- monoclinic SeTe (C2/m), (001)-plane biaxial strain: +1%: rev-vdW-DF2 mean atomic volume 30.4 Å³ per atom
- rhombohedral Mg₄PdPt₂Zn (R3̄m): SOGGA11 mean atomic volume 16.5 Å³ per atom
- monoclinic MoPt₄W (C2/m), (100)-plane biaxial strain: -0.8%: DFT (PBEsol) mean atomic volume 14.8 Å³ per atom
- tetragonal Ba₂CdN₂ (I4/mmm), uniaxial strain ε = +1% along [110]: MACE-MPA-0 (machine-learned potential) mean atomic volume 24.7 Å³ per atom
- Zn2HfSiO6 (R3): OFR2 mean atomic volume 9.9 Å³ per atom
- CuAgCdGeSe2Te2 (P1): PET-MAD-S 1.6 (machine-learned potential) mean atomic volume 27.4 Å³ per atom
- tetragonal CaPt₄Sb₄Sr (P4mm), (001)-plane biaxial strain: +3%: DFT (PBEsol) mean atomic volume 23.1 Å³ per atom
- tetragonal AlB₄N₅ (I4̄), uniaxial strain ε = -3% along [001]: HSE06 hybrid DFT mean atomic volume 6.5 Å³ per atom
- orthorhombic Fe₈MnPt₃ (Pmmm): DFT (PBEsol) (remark: not the ground state) mean atomic volume 12.4 Å³ per atom
- orthorhombic OPb (Amm2): B1WC mean atomic volume 23.9 Å³ per atom [experimental value: OPb (P4/nmm): volume 19.68 Å³/atom (77 K, diffraction)]
- orthorhombic InTi₅ (Cmmm), uniaxial strain ε = +0.75% along [010]: r2SCAN meta-GGA mean atomic volume 17.9 Å³ per atom
- orthorhombic AgAl₄CoPt₂ (Pmmm): r2SCAN meta-GGA mean atomic volume 14.1 Å³ per atom
- tetragonal AgCdLiSe₄Si (I4̄): vdW-DF3-opt1 mean atomic volume 24.3 Å³ per atom
- cubic Cu₇Rh (Fm3̄m), (001)-plane biaxial strain: +1%: PET-MAD-S 1.6 (machine-learned potential) mean atomic volume 11.9 Å³ per atom
- IrPt2PdSi4 (Pm), +1% biaxial strain in the (010) plane: r2SCAN meta-GGA mean atomic volume 14.9 Å³ per atom
- orthorhombic Ge₃InO (Cmcm): DFT (PBEsol) mean atomic volume 17.9 Å³ per atom